monoclinic Tl2Te (C2/c) | DFT-PBEsol | lattice parameter along the a axis: 15.632 Å | length of lattice vector b: 8.885 Å | length of lattice vector c: 30.926 Å | lattice parameter β: 100.25 °
calciotantite (CaTa4O11) | DFT (r2SCAN) | lattice parameter along the a axis: 6.220 Å | length of lattice vector c: 12.291 Å [experiment: a = 6.23, c = 12.22 Å (calciotantite)]
orthorhombic Ca2Fe2O5 (Pnma) | r²SCAN+rVV10 | lattice parameter along the a axis: 5.403 Å | length of lattice vector b: 14.642 Å | length of lattice vector c: 5.560 Å [experiment: a = 5.39, b = 14.68, c = 5.64 Å (diffraction, on the paper's own axes)]
B20 MnSi | optB88-vdW | lattice parameter along the a axis: 4.528 Å [experiment: a = 4.6 Å (cubic B20)]
tetragonal Ba9SrTi10O30 (P4) | hybrid DFT (HSE06) | lattice parameter along the a axis: 8.822 Å | length of lattice vector c: 8.221 Å
hexagonal Bi3(TeO6)(BO3) (P63) | DFT-PBE | lattice parameter along the a axis: 8.970 Å | length of lattice vector c: 5.879 Å [experiment: a = 8.751, c = 5.898 Å (293 K, diffraction)]
orthorhombic LiInS2 (Pna21) | DFT (r2SCAN) | lattice parameter along the a axis: 6.934 Å | length of lattice vector b: 8.095 Å | length of lattice vector c: 6.527 Å [experiment: a = 6.874, b = 8.033, c = 6.462 Å (orthorhombic wurtzite-type (beta-NaFeO2 type), Pna21 setting, X-ray diffraction, on the paper's own axes)]
CsCu2I3 (Cmcm) | r²SCANh | lattice parameter along the a axis: 10.181 Å | length of lattice vector b: 13.427 Å | length of lattice vector c: 6.295 Å [experiment: a = 10.505, b = 13.147, c = 6.072 Å (diffraction, on the paper's own axes)]
C11b MoSi2 | B3LYP | lattice parameter along the a axis: 3.238 Å | length of lattice vector c: 7.870 Å [experiment: a = 3.2, c = 7.88 Å (tetragonal)]
hexagonal Cs3As (P63cm) | rev-vdW-DF2 | lattice parameter along the a axis: 10.726 Å | length of lattice vector c: 11.158 Å [experiment: a = 10.783, c = 11.147 Å (single crystal, 293 K, single-crystal X-ray diffraction)]
LiClO4 (Pnma) | PBE0 | lattice parameter along the a axis: 8.670 Å | length of lattice vector b: 6.936 Å | length of lattice vector c: 4.890 Å [experiment: a = 8.657, b = 6.913, c = 4.832 Å (diffraction, on the paper's own axes)]
MoBr3 (Pmmn) | DFT (r2SCAN) | lattice parameter along the a axis: 6.194 Å | length of lattice vector b: 11.839 Å | length of lattice vector c: 6.838 Å [experiment: a = 6.077, b = 11.442, c = 6.605 Å (X-ray diffraction, on the paper's own axes)]
β′-MgAg | vdW-DF2 | lattice parameter along the a axis: 3.407 Å [experiment: a = 3.311 Å (B2)]
monoclinic KClO3 | DFT (r2SCAN) | lattice parameter along the a axis: 4.657 Å | length of lattice vector b: 5.570 Å | length of lattice vector c: 6.904 Å | lattice parameter β: 107.95 ° [experiment: a = 4.657, b = 5.591, c = 7.099 Å (single crystal, single-crystal X-ray diffraction, on the paper's own axes)]
β-brass (CuZn) (Pm-3m) | DFT-PBEsol | lattice parameter along the a axis: 2.908 Å [experiment: a = 2.946 Å (CsCl type)]
monoclinic SrMgF4 (P21) | vdW-DF-cx | lattice parameter along the a axis: 7.526 Å | length of lattice vector b: 16.961 Å | length of lattice vector c: 7.819 Å | lattice parameter β: 104.94 °